DFT results

Measurements on unstrained PtMn (P4/mmm) find a = 2.827, c = 3.669 Å (diffraction). Calculations on L10 PtMn (-0.8% [001] uniaxial strain) with r2SCAN meta-GGA (remark: doubtful: the run may have ended in a false, metastable or unconverged electronic or spin state) yield a unit cell dimension a of 2.850 Å and a unit-cell edge length c of 3.631 Å.
Experimentally, CIN (hexagonal, R3m) at ambient pressure has a = 6.87, c = 6.02 Å. Calculations on CIN (R3m) (at 1 GPa) with HSE06+D3 yield a unit cell dimension a of 6.635 Å, a unit-cell edge length c of 5.814 Å, a density ρ of 3.437 g/cc, a ⟨d_NN⟩ of 1.438 Å, a shortest bond length from C to its first coordination sphere of 1.157 Å and a longest C–neighbour distance in the first coordination sphere of 1.157 Å.
With r2SCAN meta-GGA, we obtain for CaSn2Sb (P4/mmm) (under biaxial strain of -3% in the (001) plane) a unit cell dimension a of 4.501 Å, a unit-cell edge length c of 5.273 Å, a density ρ of 6.206 g/cc, a ⟨d_NN⟩ of 3.183 Å, a shortest bond length from Ca to its first coordination sphere of 3.183 Å and a longest Ca–neighbour distance in the first coordination sphere of 3.466 Å.
In the lab, unstrained CsErS2 (R-3m) shows a = 4.039, c = 24.017 Å. Calculations on CsErS2 (R-3m) (under biaxial strain of -2.4% in the (0001) plane) with DFT (PBEsol) yield a unit cell dimension a of 3.942 Å, a unit-cell edge length c of 23.87 Å, a density ρ of 5.650 g/cc, a ⟨d_NN⟩ of 2.875 Å, a shortest bond length from Cs to its first coordination sphere of 3.399 Å and a longest Cs–neighbour distance in the first coordination sphere of 3.399 Å.
Calculations on Cs3In2I5 (C2/m) with DFT (PBEsol) yield a unit cell dimension a of 17.14 Å, a b-axis lattice constant of 5.177 Å, a unit-cell edge length c of 12.50 Å, a density ρ of 4.334 g/cc, a ⟨d_NN⟩ of 3.528 Å and a lattice angle β of the conventional cell of 119.3 °.
Calculations on Cs5HBr3F (Cm) with r2SCAN meta-GGA yield a unit cell dimension a of 16.30 Å, a b-axis lattice constant of 4.775 Å, a unit-cell edge length c of 12.01 Å, a density ρ of 3.744 g/cc, a ⟨d_NN⟩ of 3.255 Å and a lattice angle β of the conventional cell of 118.7 °.
When ICl3 (P-1) is measured, a = 5.48 Å (X-ray diffraction, on the paper's own axes). When ICl3 (P-1) at ambient pressure is measured, the density is 3117 kg/m³ (288 K). Calculations on ICl3 (P-1) (at 4 gigapascals) with HSE06+D3 yield a unit cell dimension a of 5.142 Å, a b-axis lattice constant of 5.421 Å, a unit-cell edge length c of 7.959 Å, a density ρ of 3.811 g/cc, a ⟨d_NN⟩ of 2.406 Å and a shortest bond length from I to its first coordination sphere of 2.318 Å.
As measured, SnS (herzenbergite, Pnma) has a density of 5.197 g/cm³ (calculated from X-ray cell). Calculations on SnS (Cmc21) with r2SCAN+rVV10 yield a unit cell dimension a of 3.980 Å, a b-axis lattice constant of 11.48 Å, a unit-cell edge length c of 4.326 Å, a density ρ of 5.068 g/cc, a ⟨d_NN⟩ of 2.608 Å and a shortest bond length from S to its first coordination sphere of 2.608 Å.
With r2SCAN meta-GGA, we obtain for MoPtAl2 (P4/mmm) a unit cell dimension a of 4.167 Å, a unit-cell edge length c of 3.360 Å, a density ρ of 9.820 g/cc, a ⟨d_NN⟩ of 2.676 Å, a shortest bond length from Pt to its first coordination sphere of 2.676 Å and a longest Pt–neighbour distance in the first coordination sphere of 3.360 Å.
Calculations on Ta5NbC4 (P4/m) with r2SCAN meta-GGA yield a unit cell dimension a of 6.185 Å, a unit-cell edge length c of 3.148 Å, a density ρ of 14.42 g/cc, a ⟨d_NN⟩ of 2.317 Å, a shortest bond length from C to its first coordination sphere of 2.308 Å and a longest C–neighbour distance in the first coordination sphere of 2.636 Å.
Calculations on Ag2Sn (Cmcm) with r2SCAN meta-GGA yield a unit cell dimension a of 8.898 Å, a b-axis lattice constant of 5.111 Å, a unit-cell edge length c of 5.217 Å, a density ρ of 9.363 g/cc, a ⟨d_NN⟩ of 2.917 Å and an average bond length from Sn to its 12 closest atoms of 3.050 Å.
Experiment gives LiBeAs (ZrSiS type, P4/nmm) a density of 3.41 g/cm³ (single crystal). Calculations on LiBeAs (P63mc) with r2SCAN meta-GGA yield a unit cell dimension a of 3.856 Å, a unit-cell edge length c of 6.234 Å, a density ρ of 3.759 g/cc and a ⟨d_NN⟩ of 2.383 Å.